formula & symmetry & case & measured & method & remark & result \\
\hline
Nb$_4$NiPt intermetallic & No. 99 & - & - & DFT-r2SCAN & - & DOS within ~0.4 eV of E$_F$ 0.836 states/eV per atom; G$_{Hill}$ 56.82 GPa; E$_{VRH}$ 155.6 GPa; Nb$_2$Pt–Nb$_2$Ni mixing energy (P4/nmm endmembers as reference) -9.044 meV per atom; polycrystalline Poisson's ratio ν (Hill average) 0.369; polycrystalline longitudinal sound velocity 5.090 km s⁻¹ \\
CsBrF$_2$ & No. 194 & - & - & DD-PBE0 & - & calculated bandgap 7.8 eV \\
barium gallium germanide BaGa$_2$Ge$_2$ & No. 63 & (110) slab, film thickness 12.2 Å & - & optB88-vdW & - & electron work function 3.2 eV \\
palladium germanide Pd$_2$Ge & No. 139 & - & - & DFT-r2SCAN & - & a 4.000 Å; cell length c 6.163 Å \\
TiNbRu2 & P4/mmm & V substituting for Nb, 1 in 8 & - & DFT-r2SCAN & - & energy of substitution 0.0 eV \\
Ge3Se4 & C2/m & (110) surface, 10.7 Å film & - & DFT (LDA) & - & calculated bandgap 0.0 eV \\
Heusler UNi$_2$Sn & - & - & - & DFT (LDA) & - & calculated bandgap 0.0 eV \\
Au3Cu & P63/mmc & (10-10) surface, 9.7 Å film & - & DFT-PBEsol & - & surface energy σ 1.1 J m-2 \\
lithium tantalum oxide Li$_7$TaO$_6$ & No. 146 & Li-site Cu (CuLi) (site 1 of 3), 1 out of 28 & - & DFT-r2SCAN & - & a 5.550 Å; cell length c 14.56 Å; average bond length at the dopant site (3 nearest neighbors) 2.076 Å; relative change in mean atomic volume 1.131 % \\
TaCo$_3$ intermetallic & No. 194 & (0001) slab, film thickness 6.2 Å & - & PBEsol+DMFT & - & highest long-lived on-site d-electron moment in the paramagnetic (PM) phase 0.507 μ_B; largest instantaneous d-shell magnetic moment 1.506 μ_B; quasiparticle mass enhancement 1.765 \\
Zr$_6$CoSn$_2$ intermetallic & No. 189 & neutral Co on the Zr site (CoZr) (14-fold site), periodic cell with 27 atoms & - & DFT-HSE06 & - & spin polarisation in the vicinity of the Fermi level 7.44 %; total spin moment m$_s$ of the cell 3.273 μ_B; largest single-site spin moment (m$_{max}$) 2.087 μ_B \\
chromium carbide Cr$_{23}$C$_6$ & No. 225 & Cr-site Li (LiCr) (12-fold site), 1 out of 23 & - & DFT-PBEsol & - & energy of substitution 0.1 eV \\
Hf2TiSi2 & P4/mbm & - & - & DFT-HSE06 & - & formation enthalpy -0.9 eV atom⁻¹ \\
CoCuF6 & C2/m & Cd substituting for Cu, 1 in 4 & - & HISS & doubtful: the run may have ended in a false, metastable or unconverged electronic or spin state & calculated largest E$_g$ near the Fermi energy 1.641 eV; calculated ε(lowest unoccupied) − ε(highest occupied) 0.079 eV; total spin moment m$_s$ of the cell 17 μ_B \\
NbNi intermetallic & No. 123 & (110) slab, film thickness 13.4 Å & - & BEEF-vdW & - & DOS within ~0.2 eV of E$_F$ 1.059 states/eV per atom \\
GeSi$_{12}$C$_3$ & No. 8 & C-site N (NC) (site 1 of 3), 1 out of 6 & - & DFT-PBEsol & - & energy of substitution -1.3 eV \\
ZnHfO3 & Pnma & - & - & DFT-r2SCAN & - & electron band mass 0.37 m_0 \\
ZnTiSiO$_5$ & No. 9 & Zn-site Al (AlZn), 1 out of 4 & - & DFT-r2SCAN & - & total spin moment m$_s$ of the cell 1 μ_B; largest single-site spin moment (m$_{max}$) 0.423 μ_B \\
YRu$_2$GeC & No. 63 & neutral interstitial C (C$_{\mathrm{i}}$), relative to the pure elements, supercell of 30 atoms & - & DFT-HSE06 & doubtful: it includes the strain energy of another functional's geometry & defect formation energy 1.5 eV \\
monoclinic LaNbO$_4$ & - & (110) slab, film thickness 14.6 Å & LaNbO4 (C2/c): optical gap 4.35 eV (from a fit that allows for excitons, at an unstated temperature, by diffuse reflectance, on a powder) & DFT-HSE06 & - & calculated direct band gap 5.333 eV \\
TiW$_7$ intermetallic & No. 115 & Ti-site Ag (AgTi), 1 out of 4 & - & DFT-r2SCAN & - & energy of substitution 3.0 eV \\
VMnFeGa intermetallic & No. 216 & - & - & DFT-PBEsol & - & DOS within ~0.4 eV of E$_F$ 0.754 states/eV per atom; spin polarisation in the vicinity of the Fermi level -56.86 %; largest single-site spin moment (m$_{max}$) 0.801 μ_B \\
NiGe & P4/nmm & Fe substituting for Ni, 1 in 16 & - & PET-OMat-S (machine-learned potential) & - & energy of substitution 0.5 eV \\
Ni15RhAl16 & Fm-3m & - & - & DFT-HSE06 & - & DOS within ~0.4 eV of E$_F$ 0.285 states/eV per atom \\